According to r²SCAN+U+rVV10, (NH<sub>4</sub>)<sub>2</sub>Cu<sub>2</sub>P<sub>6</sub>O<sub>18</sub>·8H<sub>2</sub>O [P-1, No. 2] has a number of 3p electrons per phosphorus atom in filled states of 1.2, a P 3p-band center vs. VBM (occupied states) of -6.01 eV, a number of 2p electrons per oxygen atom in filled states of 5.0 and an O 2p-band center vs. VBM (occupied states) of -3.54 eV.
According to r²SCAN+U, Ta<sub>2</sub>CuBa<sub>3</sub>O<sub>9</sub> [C2/m, No. 12] has a theoretical band gap of 2.29 eV.
According to DFT-r2SCAN, Al<sub>2</sub>La<sub>3</sub>Ge<sub>2</sub> [Immm, No. 71] has a 44 component of the elastic stiffness tensor in Voigt notation of 39.2 GPa, a 55 component of the elastic stiffness tensor in Voigt notation of 42.1 GPa and a 66 component of the elastic stiffness tensor in Voigt notation of 64.3 GPa.
According to DFT-r2SCAN, IrMg<sub>2</sub>BaGe [P4/mmm, No. 123] has an unscreened free-carrier plasma energy ħω_p of 2.89 eV, an unscreened plasma energy (minimum over polarisation directions) of 2.53 eV, an energy of the lowest-lying plasmon of 11.79 eV, an α<sub>s</sub> (opaque sample) of 59 %, a visible transmittance T<sub>vis</sub> at a film thickness of 10 nm of 31 % and a width of the photon-energy range with hyperbolic dispersion of 0.00 eV.
At the r²SCAN+U level, TiP<sub>3</sub>O<sub>9</sub> [Cc, No. 9] shows a mean Bader atomic volume of titanium of 8.2 Å³, a mean Bader atomic volume of phosphorus of 2.8 Å³ and a mean Bader atomic volume of oxygen of 16.3 Å³.
At the r²SCAN+rVV10 level, TaCsS<sub>3</sub> [Pnma, No. 62] shows an electron DOS mass m<sub>de</sub> of 2.6 m0, an effective density of states for electrons at T = 300 K of 1e+20 cm^-3, an energy difference between the first and second conduction bands of 0.00 eV, an effective mass of a hole (m*<sub>h</sub>) of 2.5 m0, a hole DOS mass m<sub>dh</sub> of 3.9 m0 and a hole effective density of states (Nv) at 300 K of 1.9e+20 cm^-3.
At the DFT-r2SCAN level, rock salt TbN shows a nearest-neighbour bond length d(Tb–N) of 2.46 Å.
According to r²SCAN+U, BaCo2V2O8 [I41/acd] has a T<sub>N</sub> of 11 K, a T<sub>ord</sub> (mean field) of 52 K, a Curie-Weiss temperature θ<sub>CW</sub> of -40 K, a magnon band width of 9.5 meV, a maximum spin wave speed c<sub>max</sub> of 2.8 km s⁻¹ and a min. magnon speed of 0.72 km s⁻¹.
According to DFT-HSE06, Ba3(SH)4S [P-3m1] has a theoretical min. direct gap of 4.02 eV and a theoretical band gap with SOC of 3.80 eV.
At the DFT-r2SCAN level, Al<sub>2</sub>Sm<sub>2</sub>SrO<sub>7</sub> [I4/mmm, No. 139] shows a shear modulus of 114 GPa, a Young modulus of 285 GPa, a Poisson's ratio of 0.25, a theoretical density of 6.71 g cm⁻³, a bulk modulus under hydrostatic loading of 189 GPa and an A<sub>U</sub> of 0.31. Experimentally, Al2Sm2SrO7 (I4/mmm) has a shear modulus of 109.1 GPa (polycrystal, sound velocity), a Young's modulus of 252.3 GPa (polycrystal, 94.8% dense, sound velocity), a Poisson's ratio of 0.223 (polycrystal, sound velocity) and a bulk modulus of 159.8 GPa (polycrystal, sound velocity).
According to DFT-r2SCAN, AlZnIr<sub>2</sub>Fe<sub>2</sub>Ti<sub>2</sub> [P-4m2, No. 115] has an Ir magnetic moment of 0.05 μB.
At the DFT-r2SCAN level, Cu<sub>13</sub>Ge<sub>2</sub> [P-1, No. 2] shows a 24 component of the elastic stiffness tensor in Voigt notation of -0.6 GPa, a 25 component of the elastic stiffness tensor in Voigt notation of -0.4 GPa, a 26 component of the elastic stiffness tensor in Voigt notation of -3.9 GPa, a 34 component of the elastic stiffness tensor in Voigt notation of -1.5 GPa, a 35 component of the elastic stiffness tensor in Voigt notation of -3.6 GPa and a 36 component of the elastic stiffness tensor in Voigt notation of 23.2 GPa.